Computed values

compound  symmetry  system  experiment  method  remark  formation energy [eV per atom]
VCo3  P6_3/mmc  -  -  BEEF-vdW  -  -0.1
rock-salt BaS  -  -  formation enthalpy = -460 kJ/mol (298 K)  SCAN  -  -2.4
orthorhombic LiGaS2  -  -  -  PBE+D3  -  -1.1
L21 Ni2TiSn  -  -  formation enthalpy = -187 kJ/mol (298 K, direct reaction calorimetry)  BEEF-vdW, with its ensemble's spread  -  -0.4
CoBr2  P-3m1  -  formation enthalpy = -55 kcal/mol (CdI2 type)  RPBE  -  -0.3
PbBi2S4  Pnma  -  -  revTPSS  -  -0.5
IrSn2  Fm-3m  -  -  r²SCAN  -  -0.3
CsH2PO4  P21/m  -  formation enthalpy = -374 kcal/mol (298 K)  vdW-DF3-opt2  -  -1.9
Sr2YNbO6  P2_1/c  -  -  HSE06+D3  -  -3.3
InBr3  C2/m  -  formation enthalpy = -428.9 kJ/mol (298 K)  r2SCAN0  -  -1.1
Ag5SbS4  Cmc21  -  -  HSE06, corrected for spin-orbit coupling  -  -0.2
Cs4Ge(P2Se6)2  Pca2_1  -  -  optB88-vdW  -  -0.6
CsCl-type ScCu  -  -  -  r²SCAN  -  -0.3
Ni2SiO4  Fd-3m  -  formation enthalpy = -1390 kJ/mol (powder, 298.15 K)  r2SCAN+U  -  -2.0
cattierite (CoS2)  -  -  formation enthalpy = -33.5 kcal/mol, or -0.484 eV/atom (298 K)  vdW-DF2  -  -0.4
scheelite SrWO4  I41/a  -  formation enthalpy = -398.3 kcal/mol (298 K)  GGA-PBE  -  -2.7
lakargiite (CaZrO3)  -  -  formation enthalpy = -1767 kJ/mol (298 K, Kubaschewski's thermochemical tables)  r2SCAN0  -  -3.6
Ni3Ti-type ZrPd3  -  structure from r2SCAN relaxation  formation enthalpy = -337.6 kJ/mol (powder, direct synthesis calorimetry)  RPA  from hcp Zr  -0.9
stibnite Sb2S3  Pnma  -  formation enthalpy = -35.7 kcal/mol, or -0.31 eV/atom (291 K)  MS2  -  -0.3
melilite-type Sr2CdGe2OS6  -  -  -  PBE0  -  -1.4
L12 Pd3Pb  -  -  formation enthalpy = -118 kJ/mol (give or take 0.032, by direct synthesis calorimetry)  GGA-PBE  -  -0.3
NaV2O4  C2/c  -  -  r2SCAN+rVV10  -  -2.5
double perovskite Sr2AlNbO6  -  -  -  BLYP  -  -3.1
Ba4B11O20F  Cmc2_1  -  -  PBE+D3  -  -2.7
calciotantite (CaTa4O11)  -  -  -  BLYP  -  -3.1
Heusler Ru2MnGa  -  -  -  vdW-DF3-opt2  -  -0.2
In6S7  P2_1/m  -  -  BEEF-vdW  -  -0.5
GdIn3  Pm-3m  -  -  vdW-DF3-opt2  -  -0.5
antifluorite Li2S  Fm-3m  -  formation enthalpy = -441.4 kJ/mol (298 K)  r2SCAN0  -  -1.6
α-LiZnPO4  -  -  -  GGA-PBEsol  -  -2.2
CoP2  P2_1/c  -  -  LDA  -  -0.7
orthorhombic KCN  Pmmn  -  KCN (Fm-3m): formation enthalpy = -0.3904 eV/atom (298 K)  PET-OMATPES (a learned potential that was trained on r2SCAN), at its own relaxed structure and not DFT's  -  -0.4